Calculated properties

SCAN+rVV10 run on CuGa2AsSe2 (I-4m2, no. 119), lattice fixed to that of CuGa2AsTe2 finished: computed band-gap energy = 0.00 eV
r2SCAN+D4 run on Al7PSb6 (I-4m2) finished: ΔE_f = -0.28 eV per atom
LDA (VWN) run on Ti4IrRh (P4/mmm, no. 123) finished: computed band-gap energy = 0.00 eV
DFT-PBEsol run on BeLiVO4 (I-4), +1.5% biaxial strain in the (100) plane finished: volume = 11.3 Å^3/atom
DFT-PBEsol run on D019 MoIr3, -0.75% equibiaxial strain in (0001) finished: computed band-gap energy = 0.00 eV
DFT (LDA) run on Zn3In2O6 (R3m, no. 160), -1.5% equibiaxial strain in (0001) finished: strain energy = 5.568 meV atom⁻¹, direction-averaged in-plane stress σ_ip (positive for tension) = -4.828 GPa
r2SCAN+SOC run on diyttrium carbide electride finished: ΔE_f = -0.47 eV per atom
hybrid DFT (HSE06) run on ordered Hg0.4Mg0.6S0.6Te0.4 (R3m, no. 160) finished: computed band-gap energy = 0.33 eV
DFT (LDA) run on ordered Ga1.5Al0.5NAs (Cm, no. 8) finished: computed band-gap energy = 0.00 eV
rev-vdW-DF2 run on 2H-WS2 (P63/mmc) finished: wavenumber of the lowest-lying optical phonon at the Brillouin zone centre (negative if imaginary) = 20.49 1/cm
hybrid DFT (HSE06) run on Zn2C (P63/mmc, no. 194) finished: computed band-gap energy = 0.00 eV
DFT-PBEsol run on Rb2ZrClI2Br3 (Fmm2, no. 42) finished: average high-frequency dielectric constant = 3.858, directionally averaged long-wavelength refractive index = 1.964
hybrid DFT (HSE06) run on Sc2HfN (Immm, no. 71), -1.2% equibiaxial strain in (001) finished: volume = 17.9 Å^3/atom
MACE-MPA-0 (machine-learned potential) run on Cs2CdZrO4 (I-4, no. 82) finished: bulk modulus B = 31 GPa
SCAN run on Mg2ZrO4 (C2/m, no. 12) finished: computed direct band gap = 4.427 eV
TASK run on ZnYGaSe2STe (P1, no. 1) finished: hole effective mass (harmonic mean over directions) = 0.554 mₑ
hybrid DFT (HSE06) run on Mg2CoZn2Hg (C2/m, no. 12) finished: wavenumber of the lowest-lying optical phonon at the Brillouin zone centre (negative if imaginary) = 52.85 1/cm
DFT (r2SCAN) run on AgZn5 (P-62m) finished: c-axis resistivity scaling figure of merit (ρ_0λ) = 11.25 10⁻¹⁶ Ω m²
SOGGA run on ZrCuGe (P63/mmc, no. 194) finished: ΔE_f = -0.65 eV per atom
DFT (r2SCAN) run on ordered Zr0.5Ti0.5N (Pmma, no. 51) finished: total EPC strength λ = 0.551, electronic mean free path ℓ at room temperature = 5.040 nm
hybrid DFT (HSE06) run on RbLiZnTe2 (P3m1, no. 156) finished: computed band-gap energy = 1.62 eV
HSE06+D3(BJ) run on 1T-HfS2 (P-3m1) finished: computed band-gap energy = 1.84 eV [experiment: band gap 2.0 eV (1T layered)]
DFT (r2SCAN) run on WNi2 (Immm) finished: total EPC strength λ = 0.335, electronic mean free path ℓ at room temperature = 6.578 nm
DFT (r2SCAN) run on ordered In0.5Ga0.5Sb (P-4m2, no. 115), +3.6% shear, axes [110] and [001] finished: mean distance to the closest neighbouring atom = 2.719 Å, shortest Sb nearest-neighbour distance = 2.672 Å, distance from Sb to its farthest first-shell neighbor = 2.826 Å
DFT (r2SCAN) run on CaAgCuSi2 (I-4m2, no. 119), at a pressure of 4.5 GPa finished: dilatation ΔV/V = -4.377 %
DFT (r2SCAN) run on lead sesquioxide (P21/c, no. 14), [100] axis strained uniaxially by +1% finished: distance from Pb to its farthest first-shell neighbor = 3.073 Å, average strain perpendicular to the loading direction = -0.256 %
hybrid DFT (HSE06) run on HfRh2Pd (P4/mmm, no. 123) finished: wavenumber of the lowest-lying optical phonon at the Brillouin zone centre (negative if imaginary) = 126.9 1/cm
DFT (r2SCAN) run on Ti6Ga2As (P-62m, no. 189) finished: volume = 16.3 Å^3/atom
DFT-PBEsol run on ordered Ga0.5Al1.5BAs3 (P3m1, no. 156) finished: wavenumber of the lowest-lying optical phonon at the Brillouin zone centre (negative if imaginary) = 43.73 1/cm, mean phonon thermal conductivity κ_ph at a temperature of 300 K = 21.16 W m-1 K-1, phonon thermal conductivity perpendicular to the c-axis at room temperature = 24.61 W m-1 K-1, mean κ_lat of the monoisotopic crystal at room temperature = 21.43 W m-1 K-1
DFT-PBEsol run on ordered MgSn0.5Si0.5N2 (I-42m, no. 121), at a pressure of 8 GPa finished: wavenumber of the lowest-lying optical phonon at the Brillouin zone centre (negative if imaginary) = 198.2 1/cm, average high-frequency dielectric constant = 5.274, directionally averaged long-wavelength refractive index = 2.296, birefringence (n_e − n_o) = -0.181
PET-MAD-S 1.6 (machine-learned potential) run on InGaYP3 (P63mc, no. 186) (remark: without LO-TO splitting) finished: maximum zone-center phonon frequency (no LO-TO splitting) = 365 1/cm
hybrid DFT (HSE06) run on Ba2CaSnTe4 (P2/m, no. 10), lattice fixed to that of Sr2CaSnTe4 finished: computed direct band gap = 2.179 eV